{"formula": "21R-SiC", "sg": "R3m", "case": "+1% biaxial strain in the (0001) plane", "xc": "RPBE", "hole effective mass (harmonic mean over directions) [m_e]": 0.635, "measured": "unstrained SiC (phase not stated): hole mass 1 m_e (mean value)"}
{"formula": "ordered Zr0.5Ti0.5O2", "sg": "#51", "case": "-3% isotropic strain within the (001) plane", "xc": "DFT (PBEsol)", "unit-cell parameter a [angstrom]": 3.777, "cell parameter along the b axis [angstrom]": 3.763, "lattice parameter c [angstrom]": 10.58, "density [g/cm³]": 4.484, "average nearest-neighbor distance [angstrom]": 1.964, "d_min(Zr–first shell) [angstrom]": 1.992, "measured": "unstrained Zr0.5Ti0.5O2 (orthorhombic, Pbcn): density 5.15 g/cm³ (theoretical density from unit cell)"}
{"formula": "Ge2Bi2Te5", "sg": "#8", "xc": "PW91", "calculated energy band gap [eV]": 0.27}
{"formula": "Sn2Si2CGe3", "sg": "Amm2", "case": "+0.5% uniaxial strain along [010]", "xc": "SevenNet-l3i5 (machine-learned potential)", "remark": "doubtful: it relaxed to a cell whose proportions differ from the given one's by over 8%", "strain energy per atom [meV atom⁻¹]": 0.071, "uniaxial stress σ (positive in tension) [GPa]": 0.201}
{"formula": "Ga4P2AsSb", "sg": "R3m", "xc": "DFT (PBEsol)", "remark": "without LO-TO splitting", "top zone-centre optical mode [cm-1]": 355}
{"formula": "Ga2InHf2N5", "sg": "#166", "xc": "DFT (PBE)", "average volume per atom [Å^3/atom]": 12.5}
{"formula": "TiW3CN3", "sg": "#156", "xc": "DFT (PBEsol)", "average volume per atom [Å^3/atom]": 10.1}
{"formula": "hcp Y", "sg": "P63/mmc", "case": "-0.75% uniaxial strain along [11-20]", "xc": "DFT (PBEsol)", "density of electronic states g(E) within roughly 0.2 eV on either side of the Fermi level [states/eV per atom]": 1.955, "mean carrier speed at the Fermi energy [10⁵ m/s]": 2.566, "strain energy per atom [meV atom⁻¹]": 0.431, "uniaxial stress σ (positive in tension) [GPa]": -0.489}
{"formula": "D022 NbPd3", "xc": "DFT (LDA)", "density of electronic states g(E) within roughly 0.2 eV on either side of the Fermi level [states/eV per atom]": 0.473, "mean carrier speed at the Fermi energy [10⁵ m/s]": 4.609}
{"formula": "fluorite-type PtIn2", "case": "under an applied pressure of 4 GPa", "xc": "DFT (r2SCAN)", "remark": "without LO-TO splitting", "top zone-centre optical mode [cm-1]": 150}
{"formula": "Co3Au3Sn2", "sg": "#187", "case": "-1.5% isotropic strain within the (0001) plane", "xc": "DFT (PBEsol)", "density of electronic states g(E) within roughly 0.2 eV on either side of the Fermi level [states/eV per atom]": 1.150, "spin polarisation in the vicinity of the Fermi level [%]": -59.34, "largest atomic spin magnetic moment [Bohr magnetons]": 1.091, "strain energy per atom [meV atom⁻¹]": 3.689, "average in-plane normal stress (+ tensile, − compressive) [GPa]": -2.413}
{"formula": "Ta2VMn3Ga3", "sg": "#46", "xc": "DFT (PBE)", "unit-cell parameter a [angstrom]": 7.341, "cell parameter along the b axis [angstrom]": 11.06, "lattice parameter c [angstrom]": 6.428}
{"formula": "PtNiGeSi", "sg": "Pmn21", "xc": "DFT (PBEsol)", "unit-cell parameter a [angstrom]": 3.494, "cell parameter along the b axis [angstrom]": 5.515, "lattice parameter c [angstrom]": 5.849, "density [g/cm³]": 10.45, "average nearest-neighbor distance [angstrom]": 2.399}
{"formula": "ordered In0.25Sc0.5Al0.25N", "sg": "#115", "case": "-2.25% [100] uniaxial strain", "xc": "DFT (PBE)", "calculated energy band gap [eV]": 1.60}
{"formula": "BeF2", "sg": "#225", "xc": "DFT (PBEsol)", "remark": "doubtful: it includes the strain energy of another functional's geometry", "ΔEf [eV atom⁻¹]": -2.42, "measured": "BeF2 (β, cristobalite): formation enthalpy -244.7 kcal/mol (298 K)"}
{"formula": "hcp La", "sg": "P63/mmc", "xc": "DFT (PBEsol)", "average volume per atom [Å^3/atom]": 34.6, "measured": "La (Fm-3m): volume 37.03 Å³/atom (diffraction)"}
{"formula": "zincblende Sn0.5Ge0.5", "xc": "GFN1-xTB (tight binding)", "average volume per atom [Å^3/atom]": 28.3}
{"formula": "In6P3As2Sb", "sg": "P3m1", "xc": "GFN1-xTB (tight binding)", "remark": "without LO-TO splitting", "top zone-centre optical mode [cm-1]": 348}
{"formula": "ordered Hf0.5Zr0.5SnO4", "sg": "#115", "xc": "HSEsol", "calculated energy band gap [eV]": 4.76}
{"formula": "FeMoAs2", "sg": "#31", "case": "-4.5% isotropic strain within the (100) plane", "xc": "DFT (r2SCAN)", "net magnetization [μ_B/atom]": 0.55}
{"formula": "Bi2MnO2F5", "sg": "#2", "xc": "PBE+U", "largest atomic spin magnetic moment [Bohr magnetons]": 3.870}
{"formula": "ordered Mg0.2Cd0.8Ag", "sg": "#123", "xc": "PET-OMAD-S (machine-learned potential)", "average volume per atom [Å^3/atom]": 18.0}
{"formula": "Ba2BiNbO6", "sg": "#225", "xc": "DFT (LDA)", "remark": "doubtful", "conduction-band effective mass [m_e]": 1.03}
{"formula": "Sc2Hf3C4B", "sg": "#160", "xc": "DFT (PBEsol)", "ΔEf [eV atom⁻¹]": -0.64}
{"formula": "YCd2", "sg": "#191", "case": "+3% isotropic strain within the (11-20) plane", "xc": "DFT (PBE)", "density of electronic states g(E) within roughly 0.2 eV on either side of the Fermi level [states/eV per atom]": 0.771, "mean carrier speed at the Fermi energy [10⁵ m/s]": 5.033, "strain energy per atom [meV atom⁻¹]": 13.70, "average in-plane normal stress (+ tensile, − compressive) [GPa]": 2.943}
{"formula": "Pb3ZrHf2O9", "sg": "P4/mmm", "xc": "hybrid DFT (HSE06)", "calculated lowest direct bandgap [eV]": 3.515}
{"formula": "Ga2AlSb3", "sg": "#156", "xc": "PBEsol+D3(BJ)", "bulk modulus [GPa]": 57}
{"formula": "KNiFeF6", "sg": "#15", "xc": "PBE+U", "unit-cell parameter a [angstrom]": 10.37, "cell parameter along the b axis [angstrom]": 10.42, "lattice parameter c [angstrom]": 7.234, "lattice angle β of the conventional cell [degrees]": 134.1}
{"formula": "ZrTa2NbN4", "sg": "#65", "xc": "DFT (r2SCAN)", "average volume per atom [Å^3/atom]": 11.0}
{"formula": "NbO2", "sg": "#141", "case": "+1% [110] uniaxial strain", "xc": "rev-vdW-DF2", "calculated energy band gap [eV]": 0.00, "measured": "unstrained NbO2 (I41/a): band gap 0.88 eV"}
{"formula": "TaSnSe4", "sg": "#164", "case": "+3% isotropic strain within the (0001) plane", "xc": "optB88-vdW", "average volume per atom [Å^3/atom]": 26.1}
{"formula": "W3S5Se", "case": "nanosheet, uniaxially strained by +2.25% along a shortest lattice vector", "xc": "DFT (PBE)", "calculated lowest direct bandgap [eV]": 1.650}